Computed values

When Zr2PbBaO6 (Pmm2) (-0.5% uniaxial strain along [010]) is calculated with r²SCAN, the calculated VBM–CBM gap is 3.93 eV.

We ran HSE on ZnHgCdSe3 (Imm2) (on the lattice of CdHgZnS3) and found that its calculated VBM–CBM gap is 1.51 eV.

We ran PBE0 on InAlN2 (P3m1) and found that its calculated VBM–CBM gap is 2.65 eV. Experiment gives Al0.5In0.5N (alloy, wurtzite, P63mc) an optical gap of 2.56 eV (film, sputtered on sapphire, degenerate n-type 10^20-10^21 cm-3, Burstein-Moss shifted).

When AlZn2CuSe4 (I-42m) is calculated with GGA-PBEsol, the calculated VBM–CBM gap is 0.72 eV.

We ran HSE06@PBE on InAlSb2 (P-4m2) and found that its calculated VBM–CBM gap is 1.33 eV.

We ran LDA on NiMo (P4/mmm) (+1.6% biaxial strain in the (001) plane) and found that its calculated VBM–CBM gap is 0.00 eV.

We ran GGA-PBEsol on CuLaSrO4 (Cmmm) (-1.6% biaxial strain in the (001) plane) and found that its calculated VBM–CBM gap is 0.00 eV.

We ran SCAN on IrRuSi4 (R-3m) (on the lattice of RuCoSi4) and found that its calculated VBM–CBM gap is 0.00 eV.

We ran GW (G0W0@PBEsol) on alpha-trimagnesium diantimonide (-2.25% biaxial strain in the (0001) plane) and found that its calculated VBM–CBM gap is 0.68 eV. Measurements on unstrained Mg3Sb2 (α, P-3m1) find a band gap of 0.82 eV (298 K).

When CsNiCl3-type cesium cadmium tribromide (+1% uniaxial strain along [11-20]) is calculated with HSE06@PBE, the calculated VBM–CBM gap is 3.97 eV. In experiments on unstrained CsCdBr3 (P63/mmc), the optical gap is 4.1 eV (experimental value quoted from earlier work).

We ran vdW-DF-C09 on 4H-carborundum and found that its calculated VBM–CBM gap is 2.16 eV. When it is measured, the band gap is 3.26 eV (4H, below 5 K).

When MgMnS2 (C2/m) is calculated with HSE, the calculated VBM–CBM gap is 3.04 eV.